Measurements on TeO2 (P41212) find an optical gap of 3.69 eV (from a Tauc plot for an indirect gap, at room temperature, by diffuse reflectance, on a powder).
Task: estimate the r²SCAN result for a Cd substitutional on Te (Cd(Te)) in paratellurite (TeO2) (1 of 16 replaced).
Answer: calculated widest gap in the density of states around EF 2.565 eV and calculated HOMO-LUMO energy gap ΔEHL 0.000 eV

Q: What does HSE give for a P substitutional on O (P(O)) (site 4 of 4) in SrCaTi2O6 (space group Pmc21) (1 of 24 replaced)?
A: The calculated widest gap in the density of states around EF is 1.553 eV, the calculated HOMO-LUMO energy gap ΔEHL is 1.553 eV, the total spin magnetic moment of the cell is 1 Bohr magnetons and the largest atomic spin magnetic moment is 0.449 Bohr magnetons.

Q: What does HSE give for F substituting for O in LaYO3 (space group P6/mmm) (1 in 18)?
A: The calculated widest gap in the density of states around EF is 3.065 eV and the calculated HOMO-LUMO energy gap ΔEHL is 0.000 eV.

Experiment gives GaS (3-layer polytype, R-3m) a band gap of 2.55 eV (film, room-temperature photoluminescence).
Q: What does r²SCAN+rVV10 give for an Al substitutional on Ga (Al(Ga)) in GaS (space group R-3m) (doped with 25% aluminum)?
A: The calculated widest gap in the density of states around EF is 1.887 eV and the calculated HOMO-LUMO energy gap ΔEHL is 1.887 eV.

Task: estimate the DD-RSH-CAM result for a neutral vacant Au site (Va(Au)) in Cs4AuBr3 (space group Cmmm) (32 atoms per supercell).
Answer: calculated widest gap in the density of states around EF 3.055 eV, calculated HOMO-LUMO energy gap ΔEHL 1.836 eV, total spin magnetic moment of the cell 1 Bohr magnetons and largest atomic spin magnetic moment 0.021 Bohr magnetons

In the lab, NiTa2O6 (P42/mnm) shows an ordered moment of 1.6 μB (for Ni, 1.5 K, neutron powder diffraction).
Task: estimate the HSE result for trirutile-type NiTa2O6.
Answer: calculated widest gap in the density of states around EF 4.367 eV, calculated HOMO-LUMO energy gap ΔEHL 4.367 eV and largest atomic spin magnetic moment 1.759 Bohr magnetons

Task: estimate the LDA result for lonsdaleite Ge.
Answer: calculated widest gap in the density of states around EF 0.279 eV and calculated HOMO-LUMO energy gap ΔEHL 0.279 eV

Q: What does HISS give for ZnRhF6 (space group R-3) (remark: doubtful)?
A: The calculated widest gap in the density of states around EF is 3.437 eV.

Q: What does r²SCANh give for a neutral vacant Al site (Va(Al)) (site 1 of 2) in In3GaAl2As6 (space group Cm) (36 atoms per supercell) (remark: doubtful: the moment doesn't fit the electron count, so bands are partly filled on this k-mesh)?
A: The calculated widest gap in the density of states around EF is 0.666 eV, the calculated HOMO-LUMO energy gap ΔEHL is 0.000 eV, the total spin magnetic moment of the cell is 1.5 Bohr magnetons and the largest atomic spin magnetic moment is 0.326 Bohr magnetons.

Q: What does DD-PBE0 give for Ti substituting for Nb (6-fold site) in LuAlNb2O8 (space group P1) (1 in 6)?
A: The calculated widest gap in the density of states around EF is 3.770 eV, the calculated HOMO-LUMO energy gap ΔEHL is 3.770 eV, the total spin magnetic moment of the cell is 1 Bohr magnetons and the largest atomic spin magnetic moment is 0.823 Bohr magnetons.

Task: estimate the HSE result for a Ge substitutional on Sb (Ge(Sb)) in In4AlP3Sb2 (space group I-4m2) (1 of 6 replaced) (remark: doubtful: the k-mesh, or the interpolation on it, may be too coarse).
Answer: calculated widest gap in the density of states around EF 0.663 eV

In experiments on undoped ZnS (β, F-43m), the band gap is 3.6 eV (0 K).
Task: estimate the sX-LDA result for Te substituting for S in zinc-blende ZnS (space group F-43m) (1 in 16).
Answer: calculated widest gap in the density of states around EF 2.749 eV and calculated HOMO-LUMO energy gap ΔEHL 2.749 eV

Q: What does PBE0 give for Ba3Fe2O5Br2 (space group I213) (remark: not the ground state)?
A: The calculated widest gap in the density of states around EF is 4.110 eV, the calculated HOMO-LUMO energy gap ΔEHL is 4.110 eV and the largest atomic spin magnetic moment is 4.119 Bohr magnetons.

Task: estimate the r²SCAN result for a neutral vacant Hg site (Va(Hg)) in HgMnO3 (space group R-3) (40 atoms per supercell).
Answer: calculated widest gap in the density of states around EF 1.274 eV and calculated HOMO-LUMO energy gap ΔEHL 0.053 eV

When InAs (F-43m) is measured, the band gap is 0.36 eV.
Task: estimate the HSE result for zincblende InAs (space group F-43m).
Answer: calculated widest gap in the density of states around EF 0.524 eV and calculated HOMO-LUMO energy gap ΔEHL 0.524 eV

Measurements on CaO (Fm-3m) find a band gap of 7.0 eV.
Task: estimate the HSEsol result for rocksalt CaO.
Answer: calculated widest gap in the density of states around EF 5.216 eV and calculated HOMO-LUMO energy gap ΔEHL 5.216 eV